First-principles data

formula & symmetry & case & measured & functional & remark & result \\
\hline
Zn$_{2}$CdMgS$_{4}$ & P$\bar{4}$2m & (001) biaxial strain, ε$_{∥}$ = +2%, ε$_{⊥}$ = 0 & - & mBEEF & - & strain energy 10.84 meV per atom; avg. in-plane stress (+ = tension) 2.906 GPa \\
calcium indate & Fd$\bar{3}$m & - & - & HSE06+BSE & - & refractive index n at 589 nm with electron-hole interaction 2.050 \\
Zn$_{6}$CuZr$_{2}$ & P6/mmm & - & - & PBEsol & - & DOS within ~0.2 eV of E$_{F}$ 0.430 states/eV per atom; VRH shear modulus G 45.03 GPa; Young's modulus (Voigt–Reuss–Hill average) 118.6 GPa; elastic tensor component C$_{11}$ 197.4 GPa; elastic tensor component C$_{12}$ 76.39 GPa; elastic tensor component C$_{13}$ 76.60 GPa \\
In2Ga2As3Sb & P3m1 & -0.8% uniaxial strain along [1-100] & - & PET-OMAD-S (machine-learned potential) & without LO-TO splitting & highest-frequency Γ mode without LO–TO splitting 241 cm-1 \\
LaZnGe & Imma & - & - & PBEsol & - & lowest Γ-point phonon frequency excluding acoustic modes (imaginary reported as negative) 59.44 cm-1; λ 0.468; electronic mean free path at T = 300 K 3.976 nm \\
In4AlN2As3 & R3m & - & - & r2SCAN+SOC & doubtful: it includes the strain energy of another functional's geometry & heat of formation -0.1 eV per atom \\
Ti2SSeTe2 & P3m1 & - & - & rVV10 & - & density ρ 5.159 g/cm3; avg. NN distance r$_{NN}$ 2.605 Å; unit-cell edge length a 3.653 Å; unit-cell parameter c 12.87 Å; mean bond length between the Ti site and its 6 nearest neighbours 2.661 Å \\
Mg2PbS3 & P-3m1 & -1% biaxial strain in the (0001) plane & - & LDA & - & calculated energy gap 1.1 eV \\
ordered RbTa$_{0.5}$Nb$_{0.5}$O$_{3}$ & R3m, No. 160 & - & - & PBEsol & - & directionally averaged long-wavelength refractive index 2.352; birefringence Δn (n$_{e}$ − n$_{o}$) -0.073 \\
In2NAs & R3m & - & - & r2SCAN & doubtful & room-temperature resistivity 74 μΩ-cm \\
SiSe2 & I-42d & - & SiSe2 (phase not stated): band gap = 2.4 eV & HSE06 & - & calculated energy gap 3.4 eV \\
Nb$_{2}$TiCN$_{2}$ & Amm2 & - & - & LAK & doubtful: it includes the strain energy of another functional's geometry & heat of formation -0.9 eV per atom \\
AlGa$_{3}$La & I4mm & - & - & r2SCAN & - & ρλ figure of merit for c-axis transport 35.54 10⁻¹⁶ Ω m² \\
AuPtAg$_{10}$ & Fmmm & (100) biaxial strain, ε$_{∥}$ = +3%, ε$_{⊥}$ = 0 & - & r2SCAN & without LO-TO splitting & highest-frequency Γ mode without LO–TO splitting 151 cm-1 \\
Ni$_{2}$LaSbC & Cmcm & - & - & PBEsol & - & heat of formation -0.4 eV per atom \\
NiWP & P$\bar{6}$2m & - & - & PBEsol & - & phonon-limited basal-plane resistivity at 300 K 84.20 μΩ-cm; 300 K lattice-scattering resistivity along c 89.74 μΩ-cm; λ 0.780; electronic mean free path at T = 300 K 2.650 nm \\
ordered Hf$_{0.5}$Ti$_{0.5}$Nb$_{4}$ & Cmmm & biaxially strained by +3% in the (010) plane & - & PET-MAD-S 1.6 (machine-learned potential) & - & atomic volume 19 Å³/atom \\
orthorhombic silver aluminum oxide & - & - & AgAlO2 (3-layer polytype, R-3m): highest zone-centre phonon = 711 cm⁻¹ (powder, Raman) & SevenNet-0 (machine-learned potential) & without LO-TO splitting & highest-frequency Γ mode without LO–TO splitting 807 cm-1 \\
wurtzite cadmium sulphide & - & uniaxial strain ε = -2% along [0001] & - & PBEsol & - & strain energy 1.971 meV per atom; uniaxial stress σ (positive in tension) -1.263 GPa \\
GaNa$_{4}$Br$_{5}$ & I4/m & - & - & rev-vdW-DF2 & doubtful: it includes the strain energy of another functional's geometry & heat of formation -1.6 eV per atom \\
ordered Sn$_{0.5}$Ge$_{0.5}$O$_{2}$ & P$\bar{4}$2$_{1}$m & - & - & HISS & - & calculated energy gap 4.6 eV \\
AgAuScY & F$\bar{4}$3m & - & - & PBEsol & without LO-TO splitting & highest-frequency Γ mode without LO–TO splitting 184 cm-1 \\
PtCu3 & Pmmm & - & - & PBEsol & without LO-TO splitting & highest-frequency Γ mode without LO–TO splitting 242 cm-1 \\
ordered K$_{0.25}$Rb$_{0.75}$F$_{2}$ & Immm & - & - & r2SCAN & - & atomic volume 18 Å³/atom \\
ZnLiRbS$_{2}$ & I$\bar{4}$m2 & - & - & r2SCAN & - & calculated E$_{g}$^dir 3.144 eV \\
K2AlH5 & P4/mmm & - & - & HLE16 & - & orientationally averaged effective hole mass (harmonic average) 1.395 m_0 \\
AlCaAsO & P6$_{3}$mc & - & - & SevenNet-0 (machine-learned potential) & - & atomic volume 19 Å³/atom \\
AgInS2 & P-4m2 & - & - & PBEsol & - & lowest Γ-point phonon frequency excluding acoustic modes (imaginary reported as negative) 38.28 cm-1 \\
NaH$_{3}$N$_{3}$C$_{3}$O$_{3}$Cl & R3m & - & - & r2SCAN & - & heat of formation -0.9 eV per atom \\
cesium bismuth bromide perovskite & - & - & optical gap = 2.58 eV (layered vacancy-ordered triple perovskite, powder, 300 K, diffuse reflectance) & HSE06 & - & calculated E$_{g}$^dir 3.318 eV \\
Lu2RuP & Amm2 & on the lattice of La2RuP & - & BEEF-vdW & - & DOS within ~0.2 eV of E$_{F}$ 0.635 states/eV per atom; mean carrier speed at the Fermi energy 3.086 10⁵ m/s \\
SnMn$_{2}$S$_{4}$ & Cmmm & - & - & AM05 & doubtful: the gap is so narrow that the bands may be crossed or inverted & calculated energy gap 0.1 eV \\